Calculated properties

Within r2SCAN, tetragonal LiSc4Pt3 (I4/mmm) is found to have a rigidity modulus of 47 GPa and a modulus of elasticity of 123 GPa.
Within r2SCAN, triclinic Mg4Ti5MoO16 (P1) is found to have a rigidity modulus of 62 GPa and a modulus of elasticity of 161 GPa.
Within r2SCAN, tetragonal Th4Pd15Zn (P4/mmm) is found to have a rigidity modulus of 55 GPa and a modulus of elasticity of 147 GPa.
trigonal Ra5Ta4O15 (P-3m1) was studied in r2SCAN, where its rigidity modulus equals 60 GPa and its modulus of elasticity equals 154 GPa.
rhombohedral LuSF (R-3m) was studied in r2SCAN, where its rigidity modulus equals 44 GPa and its modulus of elasticity equals 113 GPa.
orthorhombic Sr5Fe5O14 (Pmmm) was studied in r2SCAN, where its rigidity modulus equals 87 GPa and its modulus of elasticity equals 218 GPa.
rhombohedral SmGaTe2 (R-3m) was studied in r²SCAN+rVV10, where its rigidity modulus equals 25 GPa and its modulus of elasticity equals 61 GPa.
tetragonal SrLaFeO4 (I4mm) was studied in r²SCAN+U, where its rigidity modulus equals 77 GPa and its modulus of elasticity equals 198 GPa.
Within r2SCAN, rhombohedral Ti2Cr2C3 (R-3m) is found to have a rigidity modulus of 83 GPa and a modulus of elasticity of 212 GPa.
cubic AgSe2 (Pa-3) was studied in r²SCAN+rVV10, where its rigidity modulus equals 20 GPa and its modulus of elasticity equals 54 GPa.
Within r2SCAN, orthorhombic ZnV3O8 (Iba2) is found to have a rigidity modulus of 46 GPa and a modulus of elasticity of 122 GPa.
Within r²SCAN+rVV10, AlV3O9 (C2/c) is found to have a rigidity modulus of 34 GPa and a modulus of elasticity of 82 GPa.
Within r2SCAN, hexagonal YCuSi (P63/mmc) is found to have a rigidity modulus of 61 GPa and a modulus of elasticity of 151 GPa.
tetragonal TiRh2Cu (P4/mmm) was studied in r²SCAN+rVV10, where its rigidity modulus equals 92 GPa and its modulus of elasticity equals 244 GPa.
Within r²SCAN+rVV10, Sr2ZnWO6 (P21/c) is found to have a rigidity modulus of 61 GPa and a modulus of elasticity of 163 GPa.
Within r²SCAN+rVV10, La2CuO4 (Cmce) is found to have a rigidity modulus of 67 GPa and a modulus of elasticity of 174 GPa. As measured, La2CuO4 (Cmce) has a shear modulus of 63 GPa (ceramic, corrected to zero porosity) and a Young's modulus of 161.1 GPa (ceramic, corrected to zero porosity).
Within r2SCAN, monoclinic Al2Se2S (Cc) is found to have a rigidity modulus of 24 GPa and a modulus of elasticity of 57 GPa.
Within r2SCAN, α-Ga2O3 (R-3c) is found to have a rigidity modulus of 104 GPa and a modulus of elasticity of 271 GPa. When Ga2O3 (C2/m) is measured, the shear modulus is 79.9 GPa (single crystal, resonant ultrasound spectroscopy). When Ga2O3 (R-3c) is measured, the Young's modulus is 283.4 GPa (film, (0001) face, nanoindentation).
MgAl2S4 (P-3m1) was studied in r²SCAN+rVV10, where its rigidity modulus equals 24 GPa and its modulus of elasticity equals 62 GPa.
Within r2SCAN, trigonal Sr2LaFe3O9 (P-3m1) is found to have a rigidity modulus of 96 GPa and a modulus of elasticity of 245 GPa.
Within PBEsol, orthorhombic BaZn2O3 (Immm) is found to have a rigidity modulus of 54 GPa and a modulus of elasticity of 143 GPa.
Within r2SCAN, Nd3Si6N11 (P4bm) is found to have a rigidity modulus of 108 GPa and a modulus of elasticity of 265 GPa.
Within r²SCAN+rVV10, monoclinic CuAl31Bi16Sb16 (C2) is found to have a rigidity modulus of 20 GPa and a modulus of elasticity of 54 GPa.
cubic Zr3NbN4 (Pm-3m) was studied in r2SCAN, where its rigidity modulus equals 156 GPa and its modulus of elasticity equals 393 GPa.
antiperovskite Ca3PbO (Pm-3m) was studied in r²SCAN+rVV10, where its rigidity modulus equals 52 GPa and its modulus of elasticity equals 121 GPa.
Within r2SCAN, TiAl3-type TaGa3 is found to have a rigidity modulus of 94 GPa and a modulus of elasticity of 231 GPa.
Within r2SCAN, RbCu2TaSe4 (Ama2) is found to have a rigidity modulus of 11 GPa and a modulus of elasticity of 28 GPa.
Within r²SCAN+rVV10, monoclinic SrPt4As6 (C2/c) is found to have a rigidity modulus of 62 GPa and a modulus of elasticity of 160 GPa.
monoclinic SrGa2As2 (P2/m) was studied in r²SCAN+rVV10, where its rigidity modulus equals 42 GPa and its modulus of elasticity equals 101 GPa.
tetragonal Ti3Ge (I-4) was studied in LDA, where its rigidity modulus equals 61 GPa and its modulus of elasticity equals 159 GPa.
orthorhombic YFe2B6 (Immm) was studied in r2SCAN, where its rigidity modulus equals 169 GPa and its modulus of elasticity equals 400 GPa.
Within r2SCAN, orthorhombic LiBiO3 (lithium bismuthate) (Pccn) is found to have a rigidity modulus of 57 GPa and a modulus of elasticity of 143 GPa.